{"compound": "Bi1 Ca4 I1 Te2", "space_group": "I4/mmm, #139", "method": "HSE06", "calculated smallest valence-to-conduction band separation at the same k-point [eV]": 1.67, "calculated band gap with SOC [eV]": 1.26, "calculated smallest same-k valence-to-conduction gap with SOC [eV]": 1.26}
{"compound": "As3 Cu4 K1 O12", "space_group": "C2/c, #15", "method": "HSE06", "calculated smallest valence-to-conduction band separation at the same k-point [eV]": 3.80}
{"compound": "Bi1 Mg1 O5 Ta1", "space_group": "P2₁/c, #14", "method": "HSE06", "calculated smallest valence-to-conduction band separation at the same k-point [eV]": 4.93, "calculated band gap with SOC [eV]": 4.59, "calculated smallest same-k valence-to-conduction gap with SOC [eV]": 4.64}
{"compound": "Ba1 Hf1 Ni1 S3", "space_group": "Cmcm, #63", "method": "HSE06", "calculated smallest valence-to-conduction band separation at the same k-point [eV]": 0.41, "calculated band gap with SOC [eV]": 0.40, "calculated smallest same-k valence-to-conduction gap with SOC [eV]": 0.42}
{"compound": "K1 Nd1 S4 Si1", "space_group": "P2₁, #4", "method": "HSE06", "remark": "4f levels left out", "calculated smallest valence-to-conduction band separation at the same k-point [eV]": 3.67}
{"compound": "Mn1 Te2 Zn1", "space_group": "P-4m2, #115", "method": "HSE06", "calculated smallest valence-to-conduction band separation at the same k-point [eV]": 2.60, "calculated band gap with SOC [eV]": 2.40, "experimental value": "Mn1 Te2 Zn1 (alloy, F-43m): optical gap = 2.0 eV (UV-vis-NIR absorption edge)"}
{"compound": "Ni1 O24 P6 Ti4", "space_group": "R-3, #148", "method": "r²SCAN+U", "calculated smallest valence-to-conduction band separation at the same k-point [eV]": 3.16}
{"compound": "(C₂H₅N₄)(NO₃)", "space_group": "Cc, #9", "method": "HSE06", "calculated smallest valence-to-conduction band separation at the same k-point [eV]": 5.54, "calculated band gap with SOC [eV]": 5.46}
{"compound": "γ-Sb₂O₃", "method": "HSE06", "calculated smallest valence-to-conduction band separation at the same k-point [eV]": 3.73, "calculated band gap with SOC [eV]": 3.51, "calculated smallest same-k valence-to-conduction gap with SOC [eV]": 3.69, "experimental value": "Sb2O3 (orthorhombic, Pccn): optical gap = 3.3 eV; Sb2O3 (phase not stated): band gap = 4.2 eV"}
{"compound": "F6 O1 Pb2 V1", "space_group": "C2/c, #15", "method": "HSE06", "calculated smallest valence-to-conduction band separation at the same k-point [eV]": 3.99, "calculated band gap with SOC [eV]": 3.91}
{"compound": "Cu2 F5", "space_group": "P-1, #2", "method": "HSE06", "calculated smallest valence-to-conduction band separation at the same k-point [eV]": 0.61}
{"compound": "LiC5H3O2N4·2H2O", "space_group": "P1", "method": "GW (G0W0@r²SCAN)", "calculated smallest valence-to-conduction band separation at the same k-point [eV]": 5.97, "spectral weight of the quasiparticle peak at the VBM": 0.80, "QP renormalization factor Z_CBM": 0.82}
{"compound": "Fe3 O24 P6 Sb2 Ti1", "space_group": "P1, #1", "method": "HSE06", "calculated smallest valence-to-conduction band separation at the same k-point [eV]": 1.02, "calculated band gap with SOC [eV]": 1.01}
{"compound": "C₂₈H₂₉NO₅", "space_group": "P1, #1", "method": "HSE06", "calculated smallest valence-to-conduction band separation at the same k-point [eV]": 4.35, "calculated band gap with SOC [eV]": 4.28}
{"compound": "Bi1 Cl6 Lu1", "space_group": "C2, #5", "method": "r²SCAN+rVV10", "calculated smallest valence-to-conduction band separation at the same k-point [eV]": 4.46, "calculated band gap with SOC [eV]": 3.28}
{"compound": "H2 K1 P1 S4", "space_group": "I222, #23", "method": "HSE06", "calculated smallest valence-to-conduction band separation at the same k-point [eV]": 3.86, "calculated band gap with SOC [eV]": 3.51}
{"compound": "NbTeSeI2", "space_group": "C2/m", "method": "HSE06", "calculated smallest valence-to-conduction band separation at the same k-point [eV]": 1.57, "calculated band gap with SOC [eV]": 1.23, "calculated smallest same-k valence-to-conduction gap with SOC [eV]": 1.53}
{"compound": "Al2 Bi3 K3", "space_group": "Cmcm, #63", "method": "HSE06", "calculated smallest valence-to-conduction band separation at the same k-point [eV]": 0.80, "calculated band gap with SOC [eV]": 0.53, "calculated smallest same-k valence-to-conduction gap with SOC [eV]": 0.77}
{"compound": "Al2 Ba3 O8 Y1", "space_group": "P2/c, #13", "method": "r²SCAN", "calculated smallest valence-to-conduction band separation at the same k-point [eV]": 1.25}
{"compound": "BaMg2Sb2", "space_group": "I4/mmm", "method": "HSE06", "calculated smallest valence-to-conduction band separation at the same k-point [eV]": 1.20, "calculated band gap with SOC [eV]": 0.81, "calculated smallest same-k valence-to-conduction gap with SOC [eV]": 1.08}
{"compound": "S6 Tl3 Tm2 Y1", "space_group": "C2/m, #12", "method": "HSE06", "remark": "4f levels left out", "calculated smallest valence-to-conduction band separation at the same k-point [eV]": 2.52, "calculated band gap with SOC [eV]": 1.80, "calculated smallest same-k valence-to-conduction gap with SOC [eV]": 2.30}
{"compound": "Cu2 O5 Pr2", "space_group": "Pbam, #55", "method": "r²SCAN", "remark": "4f levels left out", "calculated smallest valence-to-conduction band separation at the same k-point [eV]": 1.12}
{"compound": "Mn3S4", "space_group": "P-1", "method": "HSE06", "calculated smallest valence-to-conduction band separation at the same k-point [eV]": 1.21}
{"compound": "S1 Se1 Zn2", "space_group": "R3m, #160", "method": "GW (G0W0@r²SCAN)", "calculated smallest valence-to-conduction band separation at the same k-point [eV]": 2.99, "spectral weight of the quasiparticle peak at the VBM": 0.79, "QP renormalization factor Z_CBM": 0.81, "calculated band gap with SOC [eV]": 2.89, "calculated smallest same-k valence-to-conduction gap with SOC [eV]": 2.89}
{"compound": "H1 I1 Na2 S1", "space_group": "P2₁/m, #11", "method": "HSE06", "calculated smallest valence-to-conduction band separation at the same k-point [eV]": 4.53, "calculated band gap with SOC [eV]": 4.23, "calculated smallest same-k valence-to-conduction gap with SOC [eV]": 4.23}
{"compound": "rock-salt YN", "space_group": "Fm-3m, #225", "method": "HSE06", "calculated smallest valence-to-conduction band separation at the same k-point [eV]": 1.56, "calculated band gap with SOC [eV]": 1.08, "experimental value": "smallest direct gap = 1.45 eV (powder, optical absorption edge), band gap = 1.5 eV"}
{"compound": "Be1 Hg4 Se5", "space_group": "I-4, #82", "method": "HSE06", "calculated smallest valence-to-conduction band separation at the same k-point [eV]": 0.62, "calculated band gap with SOC [eV]": 0.50, "calculated smallest same-k valence-to-conduction gap with SOC [eV]": 0.50}
{"compound": "O2 V1", "space_group": "P-1, #2", "method": "HSE06", "calculated smallest valence-to-conduction band separation at the same k-point [eV]": 2.23}
{"compound": "Cl6 Fr2 Sn1", "space_group": "Fm-3m, #225", "method": "HSE06", "calculated smallest valence-to-conduction band separation at the same k-point [eV]": 4.02, "calculated band gap with SOC [eV]": 4.00, "calculated smallest same-k valence-to-conduction gap with SOC [eV]": 4.00}
{"compound": "In1 Na1 S4 Sn1", "space_group": "I-4, #82", "method": "HSE06", "calculated smallest valence-to-conduction band separation at the same k-point [eV]": 3.18, "calculated band gap with SOC [eV]": 3.17, "calculated smallest same-k valence-to-conduction gap with SOC [eV]": 3.17, "experimental value": "In1 Na1 S4 Sn1 (hexagonal): band gap = 2.4 eV"}
{"compound": "Cs3Rb2CeF9", "space_group": "P-3m1", "method": "HSE06", "calculated smallest valence-to-conduction band separation at the same k-point [eV]": 3.81, "calculated band gap with SOC [eV]": 3.73}
{"compound": "RbAuTe", "space_group": "Pmma", "method": "HSE06", "calculated smallest valence-to-conduction band separation at the same k-point [eV]": 1.52, "calculated band gap with SOC [eV]": 1.40, "calculated smallest same-k valence-to-conduction gap with SOC [eV]": 1.40}